DFT results

crystal  space group  case  theory  result  expt.
SnHf3  Pm-3n, cubic  -  DFT-r2SCAN  unit-cell parameter a 5.569 angstrom; crystal density 12.58 g/cm^3; average distance from each atom to its closest neighbor 2.867 angstrom; mean separation ⟨d⟩ between hafnium and its 14 closest neighbors 3.236 angstrom  -
PtPdCr6N2  Fm-3m, cubic  -  DFT-r2SCAN  unit-cell parameter a 7.613 angstrom; crystal density 9.656 g/cm^3; average distance from each atom to its closest neighbor 2.061 angstrom; shortest Pt–neighbor distance in the first coordination shell 2.692 angstrom; longest Pt–neighbour distance in the first coordination sphere 2.692 angstrom  -
alpha-YC2  -  -  DFT-PBEsol  unit-cell parameter a 3.624 angstrom; unit-cell edge length c 6.150 angstrom; crystal density 4.644 g/cm^3; average distance from each atom to its closest neighbor 1.675 angstrom  a = 3.664, c = 6.169 Å (diffraction), density = 4.53 g/cm³ (tetragonal)
HgMnCl2  C2/m, monoclinic  -  DFT-PBEsol  unit-cell parameter a 6.152 angstrom; b lattice parameter 3.569 angstrom; crystal density 5.308 g/cm^3; average distance from each atom to its closest neighbor 2.757 angstrom; β (conventional cell) 102.5 degrees; shortest Mn–neighbor distance in the first coordination shell 2.490 angstrom  -
Mo4SSe5Te2  Pm, monoclinic  -  r2SCAN+rVV10  unit-cell parameter a 5.793 angstrom; b lattice parameter 3.345 angstrom; unit-cell edge length c 13.30 angstrom; crystal density 6.869 g/cm^3; average distance from each atom to its closest neighbor 2.532 angstrom; β (conventional cell) 90.02 degrees  -
WSi2C3  Imm2, orthorhombic  -  DFT-r2SCAN  unit-cell parameter a 3.035 angstrom; b lattice parameter 9.606 angstrom; unit-cell edge length c 4.612 angstrom; crystal density 6.818 g/cm^3; average distance from each atom to its closest neighbor 1.903 angstrom; shortest Si–neighbor distance in the first coordination shell 1.874 angstrom  -
Cd2InTlF4Cl2  I4mm, tetragonal  at 4 GPa  DFT-r2SCAN  unit-cell parameter a 6.154 angstrom; unit-cell edge length c 10.33 angstrom; crystal density 5.865 g/cm^3; average distance from each atom to its closest neighbor 2.370 angstrom; shortest Cd–neighbor distance in the first coordination shell 2.200 angstrom; longest Cd–neighbour distance in the first coordination sphere 2.474 angstrom  -
Zn2GeO4  I-42d, tetragonal  at 9 GPa  DFT-r2SCAN  unit-cell parameter a 6.893 angstrom; unit-cell edge length c 6.552 angstrom; crystal density 5.705 g/cm^3; average distance from each atom to its closest neighbor 1.800 angstrom; average nearest-neighbor distance at the 4-coordinate Ge site 1.748 angstrom  Zn2GeO4 (R-3) at ambient pressure: density = 4.823 g/cm³
beta-Nb2C  P-31m  -  DFT-r2SCAN  unit-cell parameter a 5.432 angstrom; unit-cell edge length c 4.948 angstrom; crystal density 7.795 g/cm^3; average distance from each atom to its closest neighbor 2.188 angstrom  a = 5.417, c = 4.972 Å (hexagonal); Nb2C (phase not stated): density = 7.83 g/cm³
Ca6S5Se  C2/m, monoclinic  at 6 GPa  DFT-r2SCAN  unit-cell parameter a 6.831 angstrom; b lattice parameter 11.83 angstrom; unit-cell edge length c 6.830 angstrom; crystal density 3.062 g/cm^3; average distance from each atom to its closest neighbor 2.763 angstrom; shortest Se–neighbor distance in the first coordination shell 2.833 angstrom  -
KTaO3  Pm-3m  -  DFT-r2SCAN  unit-cell parameter a 3.990 angstrom; crystal density 7.006 g/cm^3; average distance from each atom to its closest neighbor 2.160 angstrom; shortest Ta–neighbor distance in the first coordination shell 1.995 angstrom; longest Ta–neighbour distance in the first coordination sphere 1.995 angstrom  a = 3.989 Å (cubic perovskite), density = 6.97 g/cm³ (perovskite)
Ti5Mg  P-6m2, hexagonal  at 5 GPa  DFT-r2SCAN  unit-cell parameter a 2.909 angstrom; unit-cell edge length c 14.07 angstrom; crystal density 4.246 g/cm^3; average distance from each atom to its closest neighbor 2.807 angstrom; shortest Mg–neighbor distance in the first coordination shell 2.909 angstrom; longest Mg–neighbour distance in the first coordination sphere 3.037 angstrom  -
In2MgSeS3  P1, triclinic  -  DFT-r2SCAN  unit-cell parameter a 5.691 angstrom; b lattice parameter 5.740 angstrom; unit-cell edge length c 6.895 angstrom; crystal density 3.859 g/cm^3; average distance from each atom to its closest neighbor 2.482 angstrom; shortest S–neighbor distance in the first coordination shell 2.456 angstrom  -
rock-salt ScN  Fm-3m  -  DFT-r2SCAN  unit-cell parameter a 4.498 angstrom; crystal density 4.303 g/cm^3; average distance from each atom to its closest neighbor 2.249 angstrom; mean separation ⟨d⟩ between nitrogen and its 6 closest neighbors 2.249 angstrom  a = 4.509 Å (diffraction), density = 4.21 g/cm³ (cubic, theoretical density)
MoNaCl6  R-3, rhombohedral  -  DFT-r2SCAN  unit-cell parameter a 6.346 angstrom; unit-cell edge length c 17.53 angstrom; crystal density 2.703 g/cm^3; average distance from each atom to its closest neighbor 2.397 angstrom; shortest Cl–neighbor distance in the first coordination shell 2.337 angstrom; longest Cl–neighbour distance in the first coordination sphere 2.337 angstrom  -
Sr4As2ClBr  P2/m  -  DFT-r2SCAN  unit-cell parameter a 7.718 angstrom; b lattice parameter 4.534 angstrom; unit-cell edge length c 7.852 angstrom; crystal density 3.955 g/cm^3; average distance from each atom to its closest neighbor 3.120 angstrom; β (conventional cell) 109.8 degrees  -